{"formula": "4H-silver", "xc": "LDA", "DOS within ~0.2 eV of EF [states/eV per atom]": 0.272, "average electron speed at the Fermi level [10⁵ m/s]": 13.60}
{"formula": "Pt3GeSi", "sg": "Cmcm", "case": "-3% biaxial strain in the (001) plane", "xc": "r²SCAN", "remark": "doubtful", "DOS within ~0.2 eV of EF [states/eV per atom]": 0.295, "ΔE vs. the undeformed cell [meV per atom]": 17.52}
{"formula": "L10 NiFe", "sg": "P4/mmm", "case": "+1.5% strain along [100], no Poisson relaxation", "measured": "unstrained Fe0.5Ni0.5 (alloy, Fm-3m): ordered moment = 2.54 μB (single crystal, for Fe, 300 K, disordered, neutron scattering)", "xc": "TPSS", "DOS within ~0.2 eV of EF [states/eV per atom]": 0.614, "average electron speed at the Fermi level [10⁵ m/s]": 4.869, "near-EF spin polarization [%]": -41.74, "highest spin moment of any atom [μ_B]": 2.610}
{"formula": "RuCoPdSi6", "sg": "P3m1", "xc": "GGA-PBE", "DOS within ~0.2 eV of EF [states/eV per atom]": 0.332}
{"formula": "BaSrMo2O6", "sg": "P4/mmm", "case": "(001) in-plane biaxial strain of -1.2%", "xc": "SCAN", "DOS within ~0.2 eV of EF [states/eV per atom]": 0.341}
{"formula": "Ti3Co3Ge2Si", "sg": "P-6", "case": "pressurized to 12 GPa", "xc": "LDA (VWN)", "DOS within ~0.2 eV of EF [states/eV per atom]": 0.733}
{"formula": "InAlNSb", "sg": "R3m", "xc": "r²SCAN", "DOS within ~0.2 eV of EF [states/eV per atom]": 0.168}
{"formula": "hexagonal close-packed thallium", "measured": "shear modulus = 2.67 GPa, Young's modulus = 8 GPa (hcp), C11 = 41.9 GPa (hexagonal, single crystal, 298 K), C12 = 35.4 GPa (single crystal, 300 K, ultrasonic pulse-echo)", "xc": "r²SCAN", "DOS within ~0.2 eV of EF [states/eV per atom]": 0.426, "average electron speed at the Fermi level [10⁵ m/s]": 11.23, "Voigt–Reuss–Hill shear modulus [GPa]": 4.80, "polycrystalline Young's modulus (Hill) [GPa]": 13.72, "second-order elastic constant C11 [GPa]": 33.81, "second-order elastic constant C12 [GPa]": 30.38}